1. Mg2GaAl3O8 (space group R3m), +2.4% biaxial strain in the (10-10) plane, other dimensions held: DD-RSH-CAM computed minimum direct energy gap 6.846 eV
2. NaLaSn2O6 (space group P4/mmm): HSE06@PBE computed minimum direct energy gap 3.957 eV
3. SrSbS4 (space group P-1), +1.5% biaxial strain in the (001) plane: r2SCANh computed minimum direct energy gap 1.871 eV
4. hcp Kr (space group P63/mmc): DD-r2SCANH computed minimum direct energy gap 11.74 eV; vs experiment: Kr (solid, Fm-3m): band gap 11.61 eV
5. ZnSe (space group P63mc), started as P63mc (form 1): RS-DDH computed minimum direct energy gap 2.465 eV; vs experiment: ZnSe (cubic, F-43m): band gap 2.8 eV
6. SiS (space group C2/m): HSE06 computed minimum direct energy gap 1.229 eV
7. Ba2Sr2Sb2O (space group I4/mmm): ωB97X computed minimum direct energy gap 5.103 eV
8. Sr2PbO4 (space group I4/mmm): HSE06 computed minimum direct energy gap 3.111 eV; vs experiment: Sr2PbO4 (orthorhombic Pbam): band gap 1.75 eV (powder, 300 K, UV-Vis diffuse reflectance)
9. KTaI6 (space group C2/m): r2SCAN+D3(BJ) computed minimum direct energy gap 1.342 eV
10. C6Al2Cl10N2S4 (space group P-1), at 2 GPa: r2SCAN+D3(BJ) computed minimum direct energy gap 0.952 eV
11. LaAu2AlO4 (space group C2/m): evGW0@PBEsol computed minimum direct energy gap 2.545 eV
12. AuCuO (space group P21/m), -1% biaxial strain in the (100) plane: HSEsol computed minimum direct energy gap 1.420 eV